Co7GeSi [P3m1] by MACE-MPA-0 (machine-learned potential) → enthalpy of formation -0.1 eV/atom
NiAs-type chromium monotelluride, spin-paired calculation by DFT-PBEsol → average volume per atom 18 A^3/atom; vs measured: CrTe (P63/mmc): volume = 21.31 Å³/atom (diffraction)
Si₂CN₄ [Aea2, #41], (001)-plane biaxial strain: +1.2% by PET-MAD-S 1.6 (machine-learned potential) → energy relative to the unstrained structure 4.758 meV per atom, average in-plane stress (σxx + σyy)/2 (tensile > 0) 4.821 GPa
Ga₅AlN₆ [P31m, #157], (0001)-plane biaxial strain: +3% by DFT (LDA) → average volume per atom 12 A^3/atom
MgHfO3 [Cmce] by DFT-PBEsol → enthalpy of formation -3.2 eV/atom
cubic Laves phase lanthanum dialuminide by revPBE → computed E_gap 0.0 eV; vs measured: band gap = 0 eV (a metal, no gap)
Gd₃Ni₇BP [P6₃/mmc, #194] by PBE+U → highest spin moment of any atom 6.940 μ_B
arsenolite (arsenic trioxide) by r²SCAN+D3(BJ) (remark: doubtful: two programs disagree under rev-vdW-DF2) → average nearest-neighbour interatomic distance 1.805 Å, unit cell dimension a 10.91 Å, ⟨d⟩ from the As site to its 3 NNs 1.805 Å; vs measured: a = 11.06 Å (cubic arsenolite, powder X-ray diffraction)